[PW91] orthorhombic SiGe (space group Pmna), +1.5% shear strain between [100] and [010]: strain-induced change in total energy = 0.641 meV/atom, shear stress τ = 0.619 GPa
[HSEsol] monoclinic Cu2Ba4O3Se3 (space group Cm), on the lattice of Ba4Cu2O3S3: calculated E_g (direct) = 0.972 eV
[PBE] RuWO5 (space group Amm2): average volume per atom = 13.2 Å³/atom
[PBE] orthorhombic ZnCdSSe (space group Pmm2): calculated E_g = 0.88 eV [experimental value: Cd0.5Zn0.5S0.5Se0.5 (wurtzite, P63mc): band gap 2.45 eV (film, 300 K, optical transmission)]